Simulation summary

Experimentally, HgGa2Se4 (I-4) has a band gap of 1.95 eV (defect chalcopyrite, 298 K). According to HSE06@PBE, defect chalcopyrite HgGa2Se4 has a computed band-gap energy of 1.79 eV.
At the PBE level, Ca3PCl3 in Pm-3m shows a computed band-gap energy of 1.75 eV.
At the HSE06@PBE level, a free-standing 2D crystal of indium gallium selenide (InGaSe2) (uniaxial ε = +0.8% along the shortest lattice translation) shows a computed band-gap energy of 2.43 eV.
At the HSE06 level, a sheet of BiSb5Se2Te7 shows a computed band-gap energy of 0.98 eV.
According to PBE, Sc2InAlN4 in C2/m (+4.5% shear strain between [100] and [010]) has a computed band-gap energy of 1.51 eV.
As measured, V4GaS8 (F-43m) has a band gap of 0.2 eV (single crystal, 300 K, extrapolation of the optical conductivity edge). According to LDA (VWN), lacunar spinel V4GaS8 in F-43m, no. 216 has a computed band-gap energy of 0.00 eV.
At the LDA level, nickel cobalt silicide (NiCoSi4) in R-3m, no. 166 (in the unit cell of RuCoSi4) shows a computed band-gap energy of 0.00 eV.
At the HSE06+D3(BJ)-ATM level, SrCaRu2O6 in I-42m shows a computed band-gap energy of 0.00 eV.